Formula; Symmetry; Case; Method; Remark; Result; experiment
Li4TaNb3O12; R3; chromium atom occupying a lithium lattice site (Cr_Li), at (0, 0, 0.5), Wyckoff 3a; r2SCAN with HSE06 band edges; further charges may be stable; "zero-phonon line for electron capture in charge state +3 3.16 eV; relaxation energy for electron capture in charge state +3 0.96 eV; mean phonon energy Eph for capture of an electron by the +3 charge state 76 meV; lower bound on the HR factor for electron capture at charge +3 12.5; classical electron capture barrier ΔEb (initial charge +3) 1.27 eV; emission peak energy for radiative electron capture in charge state +3 2.20 eV"; -
Cu3VSeS3(0001); R3m; V-terminated, with SeS3 beneath, from the bulk band edges; r²SCAN; -; E_vac − E_VBM 4.34 eV; -
Mg2B24C; P-4n2; (001) surface, ending in Mg over 2 B, from the bulk band edges; HSE06; -; electron affinity (EA) 2.21 eV; -
Lu6Ge4O17; P2/c; fluorine atom occupying an oxygen lattice site (F_O), at (x, y, z) = (0.49, 0.42, 0.61), Wyckoff 4g; HSE06; -; "charge-state transition level (+/-) referenced to the VBM 4.46 eV; charge-state transition level (+/-) under the CBM 0.91 eV"; -
Ba4In6O13; Iba2; -; r²SCAN; -; mean atomic volume 15.8 Å³/atom; volume = 15.51 Å³/atom (diffraction)
magnesium orthotellurate; R3; chlorine atom occupying an oxygen lattice site (Cl_O), on the 9b lattice site at 0.05, 0.37, 0.28; HSE06; -; "charge-state transition level (+/0) referenced to the VBM 4.00 eV; charge-state transition level (+/0) under the CBM 1.04 eV; charge-state transition level (0/-) referenced to the VBM 4.15 eV; charge-state transition level (0/-) under the CBM 0.89 eV"; -
AgCuGa2Se4; I-4; (101) surface, ending in Ag over Se and Cu, from the bulk band edges; HSE06; -; electron affinity (EA) 4.29 eV; -
2H-WS2; P63/mmc; Ta on W's site next to interstitial H; HSE06; shallow levels aren't counted; only thermodynamically stable charge state 0 e; -
columbite-type zinc metavanadate; -; vanadium on the zinc site; r2SCAN with HSE06 band edges; further charges may be stable; "number of singly occupied orbitals in the +3 charge state 0.00; number of singly occupied orbitals in the +2 charge state 1; number of singly occupied orbitals in the +1 charge state 2; number of singly occupied orbitals in the 0 charge state 3; number of singly occupied orbitals in the -1 charge state 4; number of singly occupied orbitals in the -2 charge state 5"; -
aluminium nitride; -; vacancy-zinc pair (V_Al–Zn_Al); PBE0; "Zn_Al–v_Al(+1) can rearrange into a lower defect; Zn_Al–v_Al can rearrange into a lower defect; v_Al can rearrange into a lower defect"; complex binding energy ((Zn_Al–V_Al)^{•} from Zn_Al^{×} + V_Al^{•}, positive means attraction) 0.18 eV; -
Cu3Au-type TiPt3; -; dilute Pd dopant; r²SCAN; "it replaces Ti; with a chemical potential of -3.2 eV for the replaced atom"; enthalpy of dissolution of the solute from its elemental form -0.74 eV; -
antiperovskite Ba3SnO; -; neutral oxygen-site vacancy (V_O), O-rich limit; r2SCAN+rVV10; -; unrelaxed defect formation energy 7.12 eV; -
marinite lithium manganese sulfate(100); -; terminated by O (out of SO), with S (out of SO) and O beneath; r2SCAN+U; -; magnetic moment within the atomic spheres of the uppermost Mn atoms 4.14 μ_B; -
AgInTeS; Cc; indium on the silver site (In_Ag), at the chemical potential limit most favorable to the defect; r2SCAN+rVV10 with HSE06 band edges; further charges may be stable; defect formation energy at mid-gap 0.65 eV; -
Ti4O3N(210); Pm-3m; Ti2O2-terminated, with Ti2ON beneath and, on the other side, Ti2ON-terminated, with Ti2O2 beneath; r²SCAN; -; mean tensile surface stress τ (in-plane average) 3.1 N/m; -
Tm2OS2; P21/c; (10-2) surface, ending in S over Tm; r²SCAN; -; perpendicular relaxation of the outermost sulfur atoms away from the slab's central plane -0.09 Å; -
gallium(III) arsenate(001); C222_1; terminated by half a plane of Ga, with O beneath; r²SCAN; -; surface energy per unit area 1.23 J/m²; -
Rb2Li14Pb3O14; Immm; Mg on Li's site, site 4g at 0 0.34 0, in the growth that favours it most; r2SCAN with HSE06 band edges; further charges may be stable; formation energy (charge +1, Fermi level at VBM) -1.18 eV; -
Th2Pd2In; P4/mbm; -; r²SCAN; -; Fermi-level DOS including spin-orbit effects 0.68 per eV per atom; -
bixbyite In2O3; Ia-3; interstitial F next to interstitial F; PBE0; "F_i–F_i(0) can rearrange into a lower defect; F_i–F_i can rearrange into a lower defect; F_i can rearrange into a lower defect"; complex binding energy ((F_i–F_i)^{×} from F_i^{×} + F_i^{×}, positive means attraction) 0.12 eV; -
SrLaO2(O2); Cm; (100) face, O-terminated, with Sr beneath, from the bulk band edges; r²SCAN; -; E_vac − E_VBM 3.67 eV; -
CuPt-ordered In2AsP; -; neutral indium-site vacancy (V_In), lattice site 3a (0 0 0), μ_In at the In-rich limit; r2SCAN+rVV10; -; unrelaxed defect formation energy 4.49 eV; -
Sr2CoRuSi2; P-4m2; -; r2SCAN+rVV10; -; mean atomic volume 23.6 Å³/atom; -
monoclinic zirconium(IV) oxide; P2_1/c; interstitial tantalum (Ta_i); HSE06; further charges may be stable; "charge-state transition level (2+/+) referenced to the VBM 4.03 eV; charge-state transition level (2+/+) under the CBM 1.22 eV"; -
RbBaScSi3O9; P2_1/c; lanthanum atom occupying a barium lattice site (La_Ba); r2SCAN with HSE06 band edges; further charges may be stable; "number of singly occupied orbitals in the +1 charge state 0.00; number of singly occupied orbitals in the 0 charge state 1"; -
NaBC6H3F5(001); P2_1; F-terminated, with F and C beneath, from the bulk band edges; r2SCAN+rVV10; -; electron affinity (EA) 2.88 eV; -
calcium hexafluoroplumbate(IV); Fm-3m; antimony atom occupying a lead lattice site (Sb_Pb), chemical potential limit: equilibrium with host decomposition phases; r2SCAN with HSE06 band edges; further charges may be stable; defect formation energy at mid-gap -0.03 eV; -
anatase TiO2; I41/amd; Mg on Ti's site next to Mg on Ti's site; r²SCAN; "the host may rearrange around Mg_Ti–Mg_Ti(0); the host may rearrange around Mg_Ti–Mg_Ti(-1)"; charge-state transition level (0/-) referenced to the VBM 0.27 eV; -
Ag2GaAlS4; I-4; magnesium atom occupying an aluminum lattice site (Mg_Al); r2SCAN with HSE06 band edges; further charges may be stable; "number of singly occupied orbitals in the 0 charge state 1; number of singly occupied orbitals in the -1 charge state 0.00"; -
Sr3CaBr8; R-3m; -; r2SCAN+rVV10; -; "energy cost of exfoliation per unit area (ΔE_exf) 9.9 meV/Å^2; E_exfol/atom 58 meV per atom; depth of the monolayer valence band maximum below the vacuum level 7.93 eV; monolayer electron affinity χ 2.32 eV"; -
elemental silicon; -; nickel-aluminum pair (Ni_i–Al_Si); HSE06; shallow levels aren't counted; "highest stable charge state q_max 0 e; minimum stable defect charge q -1 e"; -
stannite Ag2CdGeSe4; -; germanium on the cadmium site (Ge_Cd); r2SCAN+rVV10 with HSE06 band edges; -; "charge-state transition level (2+/+) referenced to the VBM 0.18 eV; charge-state transition level (2+/+) under the CBM 0.69 eV; charge-state transition level (+/0) referenced to the VBM 0.26 eV; charge-state transition level (+/0) under the CBM 0.62 eV"; -